- rhombohedral Al2BiSb in R3m, No. 160: r²SCAN+rVV10 shear modulus 29 GPa, Young's modulus 73 GPa
- cubic trizirconium tetranitride: G0W0 with spin-orbit coupling theoretical band gap 1.45 eV; vs experimental value: band gap = 1.6 eV (cubic (c-Zr3N4))
- tetragonal Sc2O in I41/amd, No. 141: r2SCAN meta-GGA phonon-limited resistivity at 300 K 52.9 μΩ cm
- cubic AlHf4Se8 in F-43m, No. 216: r²SCAN, with independent particles film's extinction coefficient k at 193 nm 2.14, film's refractive index n at 193 nm 2.53, thickness for an optical density of 3 at 193 nm 48 nm
- RhTiSbO6 in P42nm: r2SCAN meta-GGA density 6.22 g/cm³, energy above competing phases 5 meV/atom, cohesive energy 5.27 eV/atom
- stibiotantalite (TaSbO4): HSE06 hybrid DFT theoretical band gap with spin-orbit coupling 4.15 eV, energy above competing phases -25 meV/atom; vs experimental value: band gap = 3.7 eV (powder, diffuse reflectance)
- tetragonal Cd4TeS3 in P-4m2, No. 115: r2SCAN meta-GGA volume 27.6 Å³/atom
- CdZnP4 in Pc: r2SCAN meta-GGA bulk modulus 68 GPa
- rhombohedral Ca4GeTe5 in R-3m, No. 166: r²SCAN+rVV10 density 4.67 g/cm³, energy above competing phases 44 meV/atom, cohesive energy 4.06 eV/atom
- monoclinic Hg8Mo3O13 in P2/c, No. 13: r²SCAN, of the electrons alone, at long wavelengths birefringence 0.721, refractive index 2.573
- tetragonal Sr4Sb2Se in I-42d, No. 122, carriers: both: HSE06 with spin-orbit coupling where it matters mean electron mass 0.35 m_e
- hexagonal InTe (indium(II) telluride) in P63/mmc, No. 194: r2SCAN meta-GGA net moment 0.00 μB/atom